ScTi3Bi2P2 (scandium titanium bismuth phosphide) (P3m1), P3m1 atomic arrangement with 24% mixed pairs
functional: PET-OMAD-S (machine-learned potential)
cell volume per atom: 19.0 Å3/atom

CF5NS2 (P-1), +1% (100) biaxial strain
functional: r2SCAN+D3(BJ)
cell volume per atom: 14.5 Å3/atom
experiment: unstrained CF5NS2 (P-1): volume 15.72 Å³/atom (diffraction)

Rh4NiAg5 (P3m1)
functional: GGA-PBEsol
cell volume per atom: 14.8 Å3/atom

Mg2GaBiO6 (magnesium gallium bismuth oxide) (R3)
functional: WC
cell volume per atom: 11.1 Å3/atom

B3N2P (Fmm2), external pressure of 3 GPa
functional: DFT-LDA
cell volume per atom: 10.1 Å3/atom

RbCdInI4Br2 (C2), +0.75% (001) biaxial strain
functional: HSE
cell volume per atom: 43.5 Å3/atom

SrPd5Ge2 (strontium palladium germanide) (Immm), +3.6% (001) biaxial strain
functional: GGA-PBEsol
cell volume per atom: 18.0 Å3/atom

Ga6C3N2 (R-3m)
functional: r²SCAN
cell volume per atom: 12.1 Å3/atom

Ce-Li-In compound CeLi2In (Fm-3m)
functional: GGA-PBEsol
cell volume per atom: 20.6 Å3/atom

NiCo6Ag (P4/mmm), at 3 GPa
functional: HSE
remark: doubtful: the cell isn't fully relaxed
cell volume per atom: 12.4 Å3/atom

Cs2NaLi2Br5 (cesium sodium lithium bromide) (P1), uniaxial strain ε = -1.5% along [100]
functional: GGA-PBEsol
cell volume per atom: 32.4 Å3/atom

Ti-Ag-Al compound TiAg2Al (Fm-3m)
functional: HISS
cell volume per atom: 16.4 Å3/atom

Mo2NbPtSe8 (molybdenum niobium platinum selenide) (P2/m), external pressure of 2 GPa
functional: rev-vdW-DF2
cell volume per atom: 20.4 Å3/atom

D022 VAl3 (I4/mmm), +1% (110) biaxial strain
functional: DFT-LDA
cell volume per atom: 14.3 Å3/atom

CuAl2-type Fe2B
functional: MACE-MPA-0 (machine-learned potential)
cell volume per atom: 9.0 Å3/atom
experiment: volume 9.24 Å³/atom (diffraction)

CrSn (P212121)
functional: MACE-MPA-0 (machine-learned potential)
remark: doubtful
cell volume per atom: 18.5 Å3/atom

TiMoS2Se2 (P3m1), uniaxial strain ε = +3% along [11-20]
functional: r2SCAN+D3(BJ)
cell volume per atom: 20.1 Å3/atom

AgCdGaTe2Se (Cc)
functional: r²SCAN
cell volume per atom: 30.1 Å3/atom

HfSc2Pt2Ag3 (Amm2), at 20 GPa
functional: GGA-PBEsol
cell volume per atom: 16.2 Å3/atom

Mg-Pd-Cu compound MgPd4Cu4 (I4/mmm)
functional: GGA-PBEsol
cell volume per atom: 13.3 Å3/atom

SrTiO3 (P4mm)
functional: DFT-LDA
remark: doubtful
cell volume per atom: 11.5 Å3/atom
experiment: SrTiO3 (Pm-3m): volume 11.85 Å³/atom (diffraction)

Hf3TiC2Te2 (P-3m1)
functional: GGA-PBEsol
cell volume per atom: 16.5 Å3/atom

MgZnSe2 (magnesium zinc selenide) (P3m1), uniaxial strain ε = +4.5% along [0001]
functional: r²SCAN
cell volume per atom: 25.0 Å3/atom

Hf-Ru compound Hf5Ru3 (P4/mmm)
functional: PET-OMAD-S (machine-learned potential)
cell volume per atom: 17.7 Å3/atom

AlPO4 (P6222)
functional: GGA-PBEsol
cell volume per atom: 14.4 Å3/atom
experiment: AlPO4 (P3221): volume 12.88 Å³/atom (298 K, diffraction)

Nb-Zr-Al compound NbZrAl4 (F-43m)
functional: GGA-PBEsol
cell volume per atom: 16.4 Å3/atom

C15H7Cl2N4O2 (P2_1/c)
functional: rVV10
cell volume per atom: 11.3 Å3/atom
experiment: volume 11.85 Å³/atom (293 K, diffraction)

ZrWCoSi2 (I-4m2), -1.5% biaxial strain in the (001) plane
functional: GGA-PBEsol
cell volume per atom: 14.7 Å3/atom

Nb (Im-3m), +0.8% (110) biaxial strain
functional: optB88-vdW
cell volume per atom: 18.3 Å3/atom
experiment: unstrained Nb (Im-3m): volume 18.56 Å³/atom (diffraction)

Ti-Zn-Rh compound Ti4ZnRh (P4/nmm), uniaxial strain ε = +1.5% along [110]
functional: PET-OMAD-S (machine-learned potential)
cell volume per atom: 15.4 Å3/atom

MnS2 (manganese sulfide) (P6_3mc)
functional: DFT-LDA
cell volume per atom: 15.4 Å3/atom
experiment: MnS2 (Pa-3): volume 18.76 Å³/atom (diffraction)

V5RuGe2 (vanadium ruthenium germanide) (P-4m2), uniaxial strain ε = -1.6% along [100]
functional: r2SCAN+SOC
cell volume per atom: 13.1 Å3/atom